First-principles data

r2SCAN meta-GGA run on stannite-type Cu₂CdGeTe₄ finished: energy of formation = -0.23 eV per atom
DFT (PBEsol) run on PtSbTe (P2₁3, cubic) finished: energy of formation = -0.42 eV per atom
r2SCAN meta-GGA run on Ni₂Cu (I4/mmm, tetragonal) finished: energy of formation = 0.04 eV per atom
HSE06 hybrid DFT run on GePN₃ (Cc, monoclinic) finished: energy of formation = -0.21 eV per atom
r2SCANh run on Ag₄Ga₃Sb(SO₄)₈ (Cm, monoclinic), NM calculation finished: energy of formation = -1.39 eV per atom
r2SCAN meta-GGA run on Hg₃BeS₄ (I4̄2m, tetragonal) finished: energy of formation = -0.44 eV per atom
r2SCAN+rVV10 run on ordered BeGe₀.₅Si₀.₅N₂ (I4̄, tetragonal) finished: energy of formation = -1.13 eV per atom
r2SCAN+U+rVV10 run on NiFe2O4 (P4122) finished: energy of formation = -1.60 eV per atom [experiment: NiFe2O4 (alloy, Fd-3m): formation enthalpy = -1071 kJ/mol (298.15 K, assessed experimental thermochemistry)]
vdW-DF3-opt2 run on DyOBr (R3̄m, rhombohedral) finished: energy of formation = -3.08 eV per atom
r2SCAN meta-GGA run on La₃₁Pb (Pm3̄m, cubic) finished: energy of formation = -0.04 eV per atom
r2SCAN meta-GGA run on Tl₂Sc₃Te₆ (C2/m, monoclinic) finished: energy of formation = -1.10 eV per atom
r2SCAN+D4 run on Li₄F₃ (R3̄m, rhombohedral) finished: energy of formation = -2.68 eV per atom
r2SCAN meta-GGA run on Zr₄₂Ru₁₄O₁₄Se (P1, triclinic), NM calculation finished: energy of formation = -1.41 eV per atom
r2SCAN meta-GGA run on full-Heusler Ru₂TaGa finished: energy of formation = -0.66 eV per atom
rev-vdW-DF2 run on Nb3Se2 (P-3m1) finished: energy of formation = -0.37 eV per atom
r2SCAN meta-GGA run on RhGa (Pm-3m), no spin finished: energy of formation = -0.71 eV per atom